DFT results

titanium(IV) oxide(010) (Pnma, no. 62), 5.5 Å slab
functional: RPBE+U
electron affinity: 3.5 eV
measured: TiO2 (rutile, P42/mnm): electron affinity = 4 eV

Y$_2$GdN$_3$ (P-3m1, no. 164)
functional: DFT-PBEsol
largest spin moment on one atom: 6.787 μB

W$_6$Ta (Fmmm, no. 69)
functional: DFT-r2SCAN
lattice constant a: 3.182 Å
lattice constant b: 4.507 Å
lattice constant c: 31.52 Å
density: 18.87 g/cm³
mean distance to the nearest neighbour: 2.737 Å
shortest distance between two atoms: 2.731 Å

CuY$_2$NaS$_4$ (Cmcm, no. 63)
functional: PBE0+D3(BJ)
calculated band gap: 2.5 eV

vacancy-ordered double perovskite rubidium hexachlorotellurate(IV), (111) surface, 12.2 Å slab
functional: DFT (LDA)
ionization potential: 6.4 eV

digallium pentatelluride(100) (I4/m, no. 87), 11.8 Å slab
functional: DFT-PBEsol
electron affinity: 4.4 eV

Hf2Zr3S10, As substituting for S (site 1 of 5) in a sheet, 10% As
functional: DFT-r2SCAN
height between the outermost atoms: 3.209 Å
mean distance from the doped site to its 3 nearest neighbours: 2.722 Å
change in area per atom: -0.178 %

SnCs$_2$Cl$_3$I$_3$ (Fmm2, no. 42)
functional: DFT-PBE
remark: doubtful
mean electronic relative permittivity: 3.414
long-wavelength refractive index (mean over directions): 1.848

wurtzite beryllium monoxide (P6$_3$mc, no. 186)
functional: SevenNet-0 (machine-learned potential)
volume: 7 Å³ per atom
measured: volume = 6.90 Å³/atom (diffraction)

TaTiSi$_2$(11-20) (R-3m, no. 166), 3.6 Å slab
functional: DFT-PBE
work function: 4.4 eV

Ca3PI3 (I4132), neutral Cu interstitial, 28-atom cell, from the pure elements
functional: BLYP
remark: doubtful: it includes the strain energy of another functional's geometry
formation energy: 2.5 eV

AlSc$_5$N$_6$ (P31m, no. 157)
functional: DFT (LDA)
formation energy: -2.1 eV per atom

rocksalt nickelous oxide(001), 4.1 Å slab
functional: DFT-PBEsol
remark: not the ground state
work function: 4.5 eV
measured: NiO (Fm-3m): work function = 6.3 eV (photoemission spectroscopy)

Zn$_2$SSe(11-20) (R3m, no. 160), 7.8 Å slab
functional: DFT-PBEsol
ionization potential: 5.9 eV

SnInAu(11-20) (R-3m, no. 166), 7.0 Å slab
functional: DFT-PBEsol
work function: 4.3 eV

InSiGeNbO$_8$ (I-4m2, no. 119)
functional: mBJ
calculated band gap: 3.8 eV

CsICl2 (R-3m)
functional: DFT (LDA)
volume: 31 Å³ per atom
measured: volume = 35.27 Å³/atom (diffraction)

TiZrS$_4$ (P2$_1$/m, no. 11)
functional: DFT-PBEsol
lattice constant a: 6.402 Å
lattice constant b: 3.655 Å
lattice constant c: 9.859 Å
density: 4.051 g/cm³
mean distance to the nearest neighbour: 2.465 Å
β of the conventional cell: 108.2 °

Hf$_5$ZrC$_3$N$_3$ (Cm, no. 8)
functional: PET-MAD-S 1.6 (machine-learned potential)
shear modulus (Hill average): 163.0 GPa
Young's modulus (Hill average): 390.5 GPa
highest zone-centre vibration of the computed cell: 632.8 cm⁻¹
energy of mixing from ZrHf5N6 and ZrHf5C6 in the C2/m structure: -72.87 meV/atom
Poisson's ratio (Hill average): 0.198
longitudinal speed of sound in a polycrystal: 5.984 km/s

C$_4$Si (R-3m, no. 166)
functional: DFT-PBEsol
volume: 8 Å³ per atom

beta-MoB2 (R-3m)
functional: DFT-PBEsol
density of states within about 0.2 eV of the Fermi level: 0.314 states/eV per atom

Na$_2$BrCl(110) (P4/mmm, no. 123), 5.8 Å slab
functional: PBE+D3(BJ)
remark: doubtful: it includes the strain energy of another functional's geometry
surface energy: 0.3 J/m²

AlGaInAs$_3$(11-20) (P3m1, no. 156), 8.2 Å slab
functional: MS2
ionization potential: 5.3 eV

Al$_3$GaO$_6$ (R3, no. 146), point defect V$_\text{Ga}^{0}$, periodic cell with 40 atoms
functional: DFT-PBEsol
net spin moment of the cell: 3 μB
largest spin moment on one atom: 0.455 μB

NbVC$_2$ (P-6m2, no. 187)
functional: PET-OMat-S (machine-learned potential)
elastic constant C44: 72.77 GPa

CuAl (C2/m, no. 12), point defect Cu$_\text{Al}^{0}$, 36-atom supercell, Al-rich conditions
functional: DFT-r2SCAN
remark: doubtful: it includes the strain energy of another functional's geometry
formation energy: 0.2 eV

VGaS$_4$(110) (Cmcm, no. 63), 11.3 Å slab
functional: DFT-PBEsol
mean distance to the nearest neighbour: 2.148 Å
distance between the film's outermost nuclei: 9.912 Å
shortest distance between two atoms: 2.042 Å

scandium orthoaluminate(11-20) (R3c, no. 161), 5.1 Å slab
functional: r²SCAN0
calculated smallest direct gap: 6.623 eV

MgIn2Se4 (R-3m), sheet, 2 layers
functional: r²SCAN+rVV10
electron affinity: 4.7 eV

tausonite (strontium titanium trioxide), point defect V$_\text{O}^{0}$, periodic cell with 40 atoms
functional: DFT-PBE
calculated widest gap near the Fermi level: 2.074 eV
calculated gap between filled and empty levels: 0.000 eV
measured: undoped SrTiO3 (Pm-3m): band gap = 3.2 eV (powder, photoelectrochemical photocurrent spectrum)

Cr, (111) film, about 11 Å thick, with Mn for the outermost Cr
functional: DFT (LDA)
density of states within about 0.2 eV of the Fermi level: 0.847 states/eV per atom

Ni$_2$Pt$_3$Co (P4/mmm, no. 123)
functional: PET-OMat-S (machine-learned potential)
lowest optical phonon at the zone centre (negative if imaginary): 64.77 cm⁻¹